Computed values

Crystal & Space group & System & lab value & Method & Remark & Theoretical energy band gap [eV] \\
\hline
Mg6O3SSe2 & P1 & (100) biaxial strain, ε = +1% & - & DFT-r2SCAN & - & 2.2 \\
Li3O4P & I-42m & - & Li3O4P (Pnma): optical gap 8.37 eV (single crystal, 78 K, optical absorption edge at K = 100 cm-1) & DFT-HSE06 & - & 8.0 \\
Pd3InSnBi & R3 & - & - & DFT-HSE06 & - & 0.0 \\
Ga4HgP4Se & R3m & - & - & MS-B86bl & - & 1.0 \\
Al4InP5 & R3m & - & - & r²SCAN+D4 & - & 1.4 \\
IrPt5Ni3 & P31m & - & - & DFT-r2SCAN & - & 0.0 \\
Co2HfSi2 & I4/mmm & under 6 GPa & - & WC & - & 0.0 \\
Au4Ta & I4/mmm & - & - & HISS & - & 0.0 \\
PtS4Se2V2 & C2/m & - & - & DFT-r2SCAN & - & 0.0 \\
Ca4ClIN2 & P-6m2 & under 2 GPa & - & DFT-HSE06 & - & 3.4 \\
Pt2Zn2Ga & P-3m1 & - & - & MS1 & - & 0.0 \\
Nb2TaV2 & Cmcm & - & - & DFT-HSE06 & doubtful: it relaxed to a cell whose proportions differ from the given one's by over 8% & 0.0 \\